Computed values

- Y₄LaN₅ in R3̄m, +1% isotropic strain within the (0001) plane: PBE strain energy 3.076 meV per atom, average of the two in-plane principal stresses (tension taken as positive) 3.151 GPa
- CuFe₅Se₆ in R3̄: r2SCAN total magnetic moment per atom 1.3 μB per atom
- FeCoAs2 in Pmn21, -2.4% biaxial strain in the (001) plane: PET-OMAD-S (machine-learned potential) atomic volume 13 A^3/atom
- Nb₂SSe₃ in P6̄m2, +1% isotropic strain within the (0001) plane: PBE+D3(BJ) (remark: doubtful) average DOS within approximately ±0.4 eV of the Fermi level 0.715 states/eV per atom
- MnLi₂Cl₄ in Fmmm, +1.5% isotropic strain within the (001) plane: PBE unit-cell parameter a 7.374 Å, lattice parameter b 7.376 Å, cell length c 10.33 Å, mass per unit volume 2.489 g/cc, mean distance to the closest neighbouring atom 2.520 Å, minimum distance from Li to its nearest neighbors 2.583 Å
- Zn₂SSe in P3m1, under uniaxial strain of +1% in the [0001] direction: PBEsol reciprocal of the direction-averaged inverse hole effective mass 0.331 m0, strain energy 0.655 meV per atom, uniaxial stress (+ tensile, − compressive) 1.123 GPa
- SnSi5Ge6 in P3m1, +3% biaxial strain in the (0001) plane: r2SCAN atomic volume 24 A^3/atom
- Zr₂SrBaO₆ in Amm2: PBEsol unit-cell parameter a 8.318 Å, lattice parameter b 5.884 Å, cell length c 5.898 Å, mass per unit volume 5.792 g/cc, mean distance to the closest neighbouring atom 2.213 Å, shortest interatomic distance involving Zr 2.056 Å
- FeCo2Ni3 in P2/m, +0.5% biaxial strain in the (001) plane: LDA atomic volume 10 A^3/atom
- rutile HfO2 in P42/mnm: PBE0@PBE theoretical bandgap energy 6.4 eV; vs measured: HfO2 (monoclinic, P21/c): band gap = 5.7 eV
- Zn₃MgO₄ in Pm, sheared by +0.75% between the [001] and [100] axes: LDA+U theoretical bandgap energy 1.8 eV; vs measured: Mg0.25Zn0.75O (alloy, wurtzite, P63mc): band gap = 3.8 eV (film, 300 K, optical absorption)
- BiAgCs₂Br₆ in P4/mmm, +4.5% uniaxial deformation along [100], cell otherwise fixed: HSE03 theoretical bandgap energy 0.0 eV; vs measured: unstrained BiAgCs2Br6 (double perovskite, Fm-3m): band gap = 2.19 eV
- low quartz (SiO₂), +2% isotropic strain within the (0001) plane: BKS (force field) lowest q = 0 optical phonon frequency ν_opt (minus sign if imaginary) 158.6 cm^-1
- MgGeNP in P3m1, -1% uniaxial strain along [11-20]: PBEsol atomic volume 17 A^3/atom
- SbGaAs2 in Pm: PET-OMAD-S (machine-learned potential) Voigt–Reuss–Hill shear modulus 9.61 GPa, Hill-averaged Young's modulus 25.81 GPa
- Ni₄CoSi₁₀ in C2/m, +1% isotropic strain within the (001) plane: PBEsol average DOS within approximately ±0.4 eV of the Fermi level 0.224 states/eV per atom, strain energy 1.661 meV per atom, average of the two in-plane principal stresses (tension taken as positive) 2.295 GPa
- WTe2, sheet: revPBE ionisation energy 4.6 eV
- Mo₂SeS₃, free-standing 2D crystal, -1.2% uniaxial strain along the shortest lattice vector: GLLB-SC electron effective mass 0.55 m0
- AlWTi in Fmm2, under uniaxial strain of -2.4% in the [010] direction: PW91 atomic volume 16 A^3/atom
- wurtzite CuCl: PBE lowest q = 0 optical phonon frequency ν_opt (minus sign if imaginary) 25.53 cm^-1
- cubic NbBaO₃: PBEsol atomic volume 14 A^3/atom; vs measured: volume = 13.18 Å³/atom (diffraction)
- NbSeTe, free-standing 2D crystal, in-plane εxx = εyy = +1%: PBE work function φ 4.9 eV
- Mg2MnAs2O9 in I4cm: PBE+U total magnetic moment per atom 0.2 μB per atom
- Ag₂SrSi₂ in I4/mmm, +1% isotropic strain within the (001) plane: PET-MAD-S 1.6 (machine-learned potential) (remark: without LO-TO splitting) highest phonon wavenumber at q = 0 (without LO–TO splitting) 406 cm^-1